Simulation summary

crystal & symmetry & case & observed & functional & remark & result \\
\hline
RhSn$_{2}$ & I4/mcm, #140 & +1% (110) biaxial strain & unstrained RhSn2 (I4/mcm): volume = 19.37 Å³/atom (diffraction) & MS-B86bl & - & volume 19.8 Å^3/atom \\
MnRh$_{2}$ & C2/m, #12 & using the MnPd$_{2}$ cell parameters & - & DFT-r2SCAN & - & minimum optical phonon frequency ω$_{min}$ at the Γ point (imaginary modes negative) 88.09 cm^-1 \\
Hf$_{3}$Rh$_{6}$Zn$_{2}$Ga & Immm, #71 & - & - & r2SCAN+rVV10 & - & volume 15.0 Å^3/atom \\
TaSi3CGe3 & R3m & - & - & DFT-PBEsol & - & electronic DOS in a window of about ±0.2 eV centered on the Fermi energy 0.386 states/eV per atom \\
B$_{2}$PSb & R3m, #160 & -1% axial strain in the [11$\bar{2}$0] direction & - & optB88-vdW & - & volume 15.0 Å^3/atom \\
LaCuSi & P6$_{3}$/mmc, #194 & - & - & r2SCAN+SOC & - & electronic DOS in a window of about ±0.2 eV centered on the Fermi energy 0.412 states/eV per atom \\
NaAgGa$_{2}$Te$_{4}$ & I$\bar{4}$, #82 & - & - & DFT-HSE06 & without LO-TO splitting & maximum zone-center phonon frequency (no LO-TO splitting) 207 cm^-1 \\
TiRuCu & I4mm & - & - & r2SCAN+SOC & - & calculated band-gap energy 0.00 eV \\
Nb$_{2}$CN & Amm2, #38 & - & - & DFT-PBEsol & - & electronic DOS in a window of about ±0.4 eV centered on the Fermi energy 0.390 states/eV per atom \\
ZrTeHCl & R3m, #160 & - & - & HSE06+D3 & - & calculated minimum direct energy gap 2.550 eV \\
Sr$_{2}$AgAuO$_{4}$ & C2/m, #12 & +1% (100) biaxial strain & - & DFT-PBEsol & without LO-TO splitting & maximum zone-center phonon frequency (no LO-TO splitting) 553 cm^-1 \\
elemental sulfur (S) & C2/m, #12 & - & S (Fddd): volume = 25.78 Å³/atom (diffraction) & PET-MAD-S 1.6+D3(BJ) (machine-learned potential) & - & volume 24.1 Å^3/atom \\
Fe3In & Pm-3m & - & - & MS-B86bl & - & electronic DOS in a window of about ±0.2 eV centered on the Fermi energy 0.533 states/eV per atom; ⟨v$_{F}$⟩ 3.388 10⁵ m/s; spin polarization ratio near the Fermi energy -45.56 %; highest spin magnetic moment among all atomic sites 2.511 μB \\
lanthanum orthoantimonate (LaSbO$_{4}$) & I4$_{1}$/a, #88 & - & - & DFT-PBEsol & - & ΔE$_{f}$ -2.36 eV atom⁻¹ \\
K2LiSb & F-43m & - & - & DFT-PBEsol & doubtful; without LO-TO splitting & maximum zone-center phonon frequency (no LO-TO splitting) 205 cm^-1 \\
BaCu3O4 & Cmmm & - & - & PBEsol+SOC & - & electronic DOS in a window of about ±0.2 eV centered on the Fermi energy 0.323 states/eV per atom; highest spin magnetic moment among all atomic sites 0.215 μB; magnitude of the largest atomic orbital magnetic moment 0.011 μB \\
TiNbAu & P4/nmm, #129 & - & - & DFT-r2SCAN & - & product of resistivity and electron mean free path along the c direction 16.84 10⁻¹⁶ Ω m² \\
FeCo2Pt & P4/mmm & - & - & mBEEF & - & magnetic moment 1.83 μ_B/atom \\
CaTi$_{2}$O$_{5}$ & C2, #5 & - & - & DFT-HSE06 & - & ΔE$_{f}$ -3.23 eV atom⁻¹ \\
LiNi$_{2}$P$_{2}$ & I4/mmm, #139 & ε$_{biax}$ = +4.5% in the (001) plane, all other strains zero & - & DFT-HSE06 & - & minimum optical phonon frequency ω$_{min}$ at the Γ point (imaginary modes negative) 121.2 cm^-1 \\
ZrTiC$_{2}$ & Pmmn, #59 & - & - & WC & - & electronic DOS in a window of about ±0.2 eV centered on the Fermi energy 0.155 states/eV per atom \\
Ag$_{2}$Ga$_{2}$S$_{3}$Te & C2, #5 & - & - & PET-OMat-S (machine-learned potential) & without LO-TO splitting & maximum zone-center phonon frequency (no LO-TO splitting) 316 cm^-1 \\
Sc$_{4}$Al$_{3}$N$_{7}$ & R3m, #160 & - & - & DFT-r2SCAN & - & volume 10.0 Å^3/atom \\
Sr$_{2}$ZrPbO$_{6}$ & Pm, #6 & - & - & DFT-HSE06 & - & electron effective mass m* 0.63 m0 \\